Simulation summary

Nd2AlNO3 [#107] by MS-B86bl (remark: doubtful: the cell isn't fully relaxed) → average volume per atom 12 A^3/atom; vs measured: volume 12.28 Å³/atom (diffraction)
PuIn2 [#191] by DFT-PBEsol (remark: not the ground state; doubtful) → D(E) averaged from about 0.2 eV below to about 0.2 eV above EF 2.517 states/eV per atom
PbMnC2O6 [#166] by hybrid DFT (HSE06) (remark: doubtful: it includes the strain energy of another functional's geometry) → E_f -1.5 eV atom⁻¹
Ga4Al2PSb5 [#156], uniaxial strain ∥ [1-100]: +2.25%, transverse dimensions constant by hybrid DFT (HSE06) → calculated band-gap energy 0.3 eV
Ti2CoNi [#139], lattice fixed to that of Ti2CoAl by hybrid DFT (HSE06) → calculated band-gap energy 0.0 eV
LiCd2AlSe4 [#82] by DFT (LDA) → hole effective mass (harmonic mean over directions) 0.378 m_0
ZrScAg8 [C2/m] by PET-MAD-S 1.6 (machine-learned potential) → E_f -0.1 eV atom⁻¹
C8H10N14O4 [#2], biaxially strained by +2% in the (001) plane by r²SCAN+D4 (remark: doubtful) → effective mass of electrons 4.18 m_0
BaGe2 [P-3m1], on the lattice of BaSi2 by SG4 → D(E) averaged from about 0.2 eV below to about 0.2 eV above EF 0.184 states/eV per atom, mean magnitude of the group velocity on the Fermi surface 5.430 10⁵ m/s
Ti3MoC4 [#166] by hybrid DFT (HSE06) → calculated band-gap energy 0.0 eV
Ni2Cu4Al9 [#164] by hybrid DFT (HSE06) → D(E) averaged from about 0.4 eV below to about 0.4 eV above EF 0.182 states/eV per atom
La3Pt3InGaSn [Pm] by DFT-PBEsol → average volume per atom 22 A^3/atom
Y3PSb2 [#164], biaxially strained by +1.5% in the (0001) plane, cell otherwise fixed by hybrid DFT (HSE06) → calculated band-gap energy 0.0 eV
MgCdZn2Se4 [#119] by MACE-MPA-0 (machine-learned potential) → average volume per atom 21 A^3/atom
ZrS [#186] by GFN1-xTB (tight binding) → θD from the mean sound velocity 290.7 K
HfPd8 [#139] by DFT (LDA) → D(E) averaged from about 0.2 eV below to about 0.2 eV above EF 0.919 states/eV per atom
Mg2HgSSe2 [#36] by DFT (r2SCAN) → modulus of rigidity (Hill average) 16.83 GPa, Hill Young's modulus EH 45.63 GPa, ν_VRH 0.356, longitudinal wave velocity of the polycrystalline aggregate 4.013 km/s, S-wave velocity of the polycrystalline material 1.899 km/s
MnCdAl2 [#139] by DFT (r2SCAN) → average volume per atom 16 A^3/atom
wurtz-stannite Cu2ZnSiS4, under uniaxial strain of -0.75% in the [001] direction by DFT (r2SCAN) → calculated Eg^dir 1.824 eV; vs measured: unstrained Cu2ZnSiS4 (wurtz-stannite, Pmn21): smallest direct gap 3.32 eV (300 K)
MnPd5As [#123], ferromagnetic alignment by DFT (LDA) → D(E) averaged from about 0.4 eV below to about 0.4 eV above EF 0.334 states/eV per atom, spin polarization around the Fermi energy 41.17 %, highest spin magnetic moment among all atomic sites 3.946 μ_B
SbGaO2Se [#99], biaxially strained by +1.5% in the (001) plane by DFT (r2SCAN) → average volume per atom 17 A^3/atom
Cs3Ag3As2 [#166] by DFT (LDA) (remark: doubtful: it includes the strain energy of another functional's geometry) → E_f -0.3 eV atom⁻¹
CoPt2Cu2 [#164], under uniaxial strain of +1.2% in the [0001] direction by DFT (r2SCAN) → D(E) averaged from about 0.2 eV below to about 0.2 eV above EF 0.670 states/eV per atom, spin polarization around the Fermi energy -49.37 %, highest spin magnetic moment among all atomic sites 2.081 μ_B, E_strained − E_unstrained 1.479 meV per atom, stress along the uniaxial loading direction (positive for tension) 3.140 GPa
Hf4Zn2Sn5 [#10] by SevenNet-l3i5 (machine-learned potential) → modulus of rigidity (Hill average) 22.14 GPa, Hill Young's modulus EH 60.55 GPa, ν_VRH 0.367, longitudinal wave velocity of the polycrystalline aggregate 3.244 km/s, S-wave velocity of the polycrystalline material 1.486 km/s, θD from the mean sound velocity 178.9 K